beta-NaFeO2-type MgSiN<sub>2</sub>, +2% uniaxial deformation along [100]
functional: HSE06@PBE
calculated E<sub>gap</sub>: 5.2 eV
experiment: unstrained MgSiN2 (wurtzite-type superstructure, orthorhombic, Pna21): band gap = 5.6 eV (powder, X-ray absorption and emission spectroscopy)